At the r2SCAN+U level, Ni3Co3O8 (R-3m) shows an average volume per atom of 10 Å3/atom.
At the r2SCAN level, ScCoGa (Pnma, #62) shows an average volume per atom of 15 Å3/atom.
At the r2SCAN level, CoNi2H2 (P-3m1) shows an average volume per atom of 7 Å3/atom.
At the r2SCAN+rVV10 level, ZnSiN₂ (I4̄2d, #122) shows an average volume per atom of 10 Å3/atom.
At the r2SCAN+D4 level, NbS2Br2 (P-1) shows an average volume per atom of 25 Å3/atom.
When MnMoO4 (C2/m) is measured, the volume is 14.23 Å³/atom (diffraction). At the PBE level, wolframite-type MnMoO₄ (P2/c, #13) shows an average volume per atom of 11 Å3/atom.
At the r2SCAN level, Eu₂MgCl₆ (P3̄, #147) shows an average volume per atom of 24 Å3/atom.
Experimentally, LaCoO3 (Pm-3m) has a volume of 11.15 Å³/atom (diffraction). According to r2SCAN+U, LaCoO₃ (P1̄, #2) has an average volume per atom of 11 Å3/atom.
At the r2SCAN+U level, KMnO2 (C2/m) shows an average volume per atom of 13 Å3/atom.
At the r2SCAN level, GdAgZnP₂ (P3m1, #156) shows an average volume per atom of 20 Å3/atom.
According to r2SCAN+rVV10, Cu₂Cr₅Se₈ (R3̄m, #166) has an average volume per atom of 19 Å3/atom.
According to r2SCAN, SrPt(CN)₄ (I4₁/a, #88) has an average volume per atom of 17 Å3/atom.
At the r2SCAN level, UNi (Fd3̄m, #227) shows an average volume per atom of 16 Å3/atom.
At the r2SCAN level, double perovskite Sr₂ZnUO₆ shows an average volume per atom of 14 Å3/atom.
According to r2SCAN+rVV10, Hf₉Os₇Hg₂Bi₂ (P4mm, #99) has an average volume per atom of 19 Å3/atom.
At the r2SCAN level, CaLaAg (Pnma, #62) shows an average volume per atom of 30 Å3/atom.
At the r2SCAN level, Tb2Pd7Au7 (P222) shows an average volume per atom of 17 Å3/atom.
At the r2SCAN+rVV10 level, BaBiF₆ (P1̄, #2) shows an average volume per atom of 15 Å3/atom.
At the r2SCAN level, CoMnSe2 (P-4m2) shows an average volume per atom of 23 Å3/atom.
At the r2SCAN+rVV10 level, CsSr₂Cl₅ (P4/mmm, #123) shows an average volume per atom of 43 Å3/atom.
At the PBE+U level, LiCrVO₃ (C2/m, #12) shows an average volume per atom of 10 Å3/atom.
When Ni2As2O7 (P1) is measured, the volume is 11.44 Å³/atom (295 K, diffraction). At the r2SCAN level, β-Ni₂As₂O₇ shows an average volume per atom of 12 Å3/atom.
At the r2SCAN level, TbCuO₂ (R3̄m, #166) shows an average volume per atom of 16 Å3/atom.
According to r2SCAN, Fe7InN2 (Fm-3m) has an average volume per atom of 11 Å3/atom.
Experiment gives PbHfO3 (Pbam) a volume of 14.10 Å³/atom (100 K, diffraction). According to HSE06, PbHfO₃ (R3c, #161) has an average volume per atom of 14 Å3/atom.
At the r2SCAN+rVV10 level, ZrS4 (Cmmm) shows an average volume per atom of 20 Å3/atom.
At the r2SCAN level, Zr₆Ta₂Mo₂C₉ (R3̄m, #166) shows an average volume per atom of 12 Å3/atom.
Experiment gives Ba3Al2Si2 (Immm) a volume of 29.86 Å³/atom (diffraction). At the r2SCAN level, Ba₃Al₂Si₂ (Immm, #71) shows an average volume per atom of 32 Å3/atom.
At the r2SCAN+U+rVV10 level, TlMnCl4 (R-3) shows an average volume per atom of 26 Å3/atom.
At the HSEsol level, NaCuGa2Te4 (I-4) shows an average volume per atom of 30 Å3/atom.
In experiments on LiMnAs (P4/nmm), the volume is 18.72 Å³/atom (diffraction). According to r2SCAN, LiMnAs (P4/nmm) has an average volume per atom of 16 Å3/atom.
Measurements on Li2B4O7 (I41cd) find a volume of 8.89 Å³/atom (diffraction). At the r2SCAN level, Li₂B₄O₇ (C2, #5) shows an average volume per atom of 7 Å3/atom.